Calculated properties

| Crystal | Space group | Case | Theory | Remark | Result | experimental value |
|---|---|---|---|---|---|---|
| Y<sub>5</sub>Ag<sub>2</sub>Bi | I4/mcm, No. 140 | - | r²SCAN | - | magnetic moment per atom 0.00 μB per atom | - |
| ordered Mg<sub>0.2</sub>Cd<sub>0.8</sub>Te | I-4m2, No. 119 | - | r2SCAN+rVV10, harmonic | - | lowest r2SCAN vibrational frequency among modes that double the unit cell (negative for an imaginary mode) 17 cm⁻¹; highest q = 0 phonon frequency from the analytic part of the r2SCAN dynamical matrix 271 cm⁻¹; minimum optical phonon frequency at q = 0 (r2SCAN, imaginary given as negative) 29 cm⁻¹; highest r2SCAN phonon frequency 281 cm⁻¹ | - |
| YHfNi | Cmcm, No. 63 | - | r2SCAN+rVV10 | - | atomic volume 21.7 Å3/atom | - |
| C49 TiSi2 | Cmcm | (151) surface | r²SCAN | - | surface energy 1.75 J/m2 | - |
| Zn2NiSeO6 | C2/c | - | Boltzmann equation in the hybrid HSE06 | - | ratio of coherences' conductivity κ<sub>C</sub> to total lattice thermal conductivity at room temperature (Boltzmann equation, HSE06) 2.71 %; mean frequency-normalised phonon linewidth at room temperature from HSE06 Boltzmann transport 1.62 % | - |
| Nd3GdAl4O12 | Pm | (12-1) surface | r²SCAN | - | surface energy 1.58 J/m2 | - |
| V<sub>3</sub>O<sub>7</sub> | C2/c, No. 15 | - | r2SCAN+U with independent particles and r2SCAN+U's gap, where absorption reaches 1 per μm | 0.69 eV above the gap | photon energy at α = 1 × 10⁴ cm⁻¹ 1.54 eV | - |
| BaSmAl4 | F-43m | - | r²SCAN | - | atomic volume 22.9 Å3/atom | - |
| BaMg2F6 | P4/mmm | (101) surface | r²SCAN | may be polar | surface energy 0.83 J/m2 | - |
| YHf<sub>2</sub>B<sub>6</sub> | P6/mmm, No. 191 | - | r²SCAN | - | ΔE<sub>f</sub> -0.95 eV/atom | - |
| PdIr<sub>2</sub>F<sub>9</sub> | P321, No. 150 | - | HSE06 | - | computed bandgap energy 0.49 eV | - |
| ScV<sub>2</sub>O<sub>6</sub> | P1, No. 1 | temperature: 300 | r2SCAN+U | without scattering by spins | r2SCAN+U Boltzmann-transport lattice thermal conductivity κ<sub>l</sub> along the highest-κ direction at room temperature 4.83 W/(m K); κ<sub>l</sub>,avg (300 K, isotopically pure, BTE, r²SCAN+U) 4.12 W/(m K); κ<sub>ph</sub>,a (300 K, r2SCAN+U BTE) 4.02 W/(m K); lattice contribution to the thermal conductivity along b at room temperature (Peierls–Boltzmann equation, r2SCAN with a Hubbard U correction) 3.71 W/(m K); r²SCAN+U Boltzmann transport lattice thermal conductivity κ<sub>lat</sub> along [001] at room temperature 4.57 W/(m K) | - |
| La(CN<sub>2</sub>)F | Cmcm, No. 63 | - | r²SCAN | - | lattice thermal conductivity along the most conductive direction at room temperature (BTE, r2SCAN) 3.21 W/(m K) | - |
| TiMo<sub>2</sub>B<sub>2</sub> | P4/mbm, No. 127 | - | r²SCAN | - | G 204 GPa; E 493 GPa | - |
| Sc<sub>2</sub>SnTe | R-3m, No. 166 | - | the Boltzmann equation for a metal (on r2SCAN's electron-phonon coupling, with PBEsol's spin-orbit correction) | - | electron MFP at room temperature (r²SCAN, incl. SOC correction if any) 19.3 nm; ρ<sub>ph</sub>(300 K) from r2SCAN with any SOC correction 25.35 micro-ohm cm; r2SCAN resistivity of a square wire of width 8 nm at room temperature, including any spin-orbit correction 83.4 micro-ohm cm; Drude scattering time τ at room temperature 33.4 fs; resistivity anisotropy ρ<sub>max</sub>/ρ<sub>min</sub> (r2SCAN, with any spin-orbit correction) 1.04; phonon-limited resistivity at room temperature along the most conductive direction (r2SCAN, with any spin-orbit correction) 25.00 micro-ohm cm | - |
| RbCa(CO<sub>3</sub>)F | P-62m, No. 189 | - | HSE06 | - | computed minimum direct energy gap 6.20 eV | - |
| Ga<sub>3</sub>O<sub>3</sub>(AsO<sub>4</sub>) | R3m, No. 160 | - | HSE06 | - | computed bandgap energy 4.67 eV | - |
| Ni<sub>2</sub>Te<sub>3</sub>O<sub>8</sub> | C2/c, No. 15 | - | r2SCAN+U with the gap of HSE06, with independent particles | - | k<sub>film</sub>(248 nm) 0.42; film RI at 248 nm 2.76 | - |
| Y<sub>2</sub>NiZn | Amm2, No. 38 | - | r2SCAN, Reuss's bound at 300 K | - | bulk modulus (Reuss bound) at room temperature calculated with r²SCAN 64.1 GPa | - |
| Ti<sub>3</sub>GeO<sub>8</sub> | Amm2, No. 38 | - | r2SCANh | without LO-TO splitting | highest optical phonon frequency at Γ 837 cm⁻¹ | - |
| Cu<sub>2</sub>SiSe<sub>3</sub> | Cc, No. 9 | - | HSE06 | - | computed bandgap energy 1.46 eV | - |
| Cu<sub>3</sub>HfTe<sub>4</sub> | P-43m, No. 215 | - | r2SCAN+rVV10, for the best-conducting or the mean polarisation | above a zero of ε1 at 1.02 eV that is too damped to count | E<sub>pl</sub> of the lowest plasmon mode (best-conducting or average polarization) 16.10 eV | - |
| P2Te3 | P21/c | - | r2SCAN+rVV10 | - | lattice thermal conductivity along the most conductive direction at room temperature (BTE, r2SCAN) 2.72 W/(m K) | - |
| Sc5GeS4 | I4/m | - | anisotropic Eliashberg theory in r2SCAN | - | anisotropic Eliashberg Tc with the r2SCAN functional (incl. SOC correction, if any) 0.5 K | - |
| Ba<sub>4</sub>Hf<sub>3</sub>O<sub>10</sub> | I4/mmm, No. 139 | - | PBE0 | - | high-frequency dielectric constant 3.98; lowest optical phonon frequency at Γ 52 cm⁻¹; highest phonon frequency at Γ with the non-analytical term correction 716 cm⁻¹ | - |
| 9R Li | R-3m, No. 166 | (01-18) slab | r2SCAN+rVV10 | - | surface energy 0.54 J/m2 | - |
| SrBi3Fe3TiO12 | R3 | - | r2SCAN+U | - | site magnetic moment (max.) 3.95 Bohr magnetons; saturation magnetization 0.00 T; min(E<sub>non</sub>-FM) − E<sub>FM</sub> -147 meV per magnetic atom | - |
| MgZn<sub>2</sub>S<sub>3</sub> | Cmc2<sub>1</sub>, No. 36 | - | HSE06 | - | HSE06 lattice thermal conductivity in the a direction at room temperature from the phonon BTE 14.41 W/(m K); lattice contribution to the thermal conductivity along b at room temperature (Boltzmann transport, HSE06 hybrid functional) 15.29 W/(m K); lattice part of the thermal conductivity parallel to c at room temperature (Boltzmann transport theory, HSE06 hybrid DFT) 16.59 W/(m K); phonon MFP at 50% of cumulative κ<sub>L</sub> at room temperature from the HSE06 Boltzmann transport equation 287.5 nm; Tr(κ<sub>L</sub>)/3 of the isotope-pure crystal at room temperature from the phonon Boltzmann equation with HSE06 15.87 W/(m K); 4-phonon scattering normalised by total scattering for heat-transporting modes at room temperature (phonon Boltzmann equation, HSE06 hybrid DFT) 9.9 % | - |
| Fe<sub>3</sub>Zn<sub>4</sub> | P6<sub>3</sub>/m, No. 176 | - | r²SCAN | - | ΔE<sub>f</sub> 0.01 eV/atom | - |
| α-Ga2O3 | R-3c | - | an independent-particle absorption spectrum (r2SCAN, shifted to HSE06's gap) | - | computed absorption onset offset E<sub>onset</sub> − E<sub>g</sub> 0.25 eV; birefringence Δn at 589 nm 0.028; RI at 589 nm 1.94 | Ga2O3 (R-3c): refractive index = 2.01 (film, 269 nm, at 633 nm, spectroscopic ellipsometry) |
| Ag<sub>2</sub>MgSiSe<sub>4</sub> | I-42m, No. 121 | - | DD-RSH-CAM | - | computed DD-RSH-CAM band gap 2.34 eV | - |
| Lu<sub>2</sub>Cu<sub>2</sub>In | P4/mbm, No. 127 | - | Ziman's formula (on r2SCAN's electron-phonon coupling, with PBEsol's spin-orbit correction) | - | (1/ρ)(dρ/dT) of the phonon-limited resistivity at room temperature in r2SCAN with any SOC correction 0.346 % per K | - |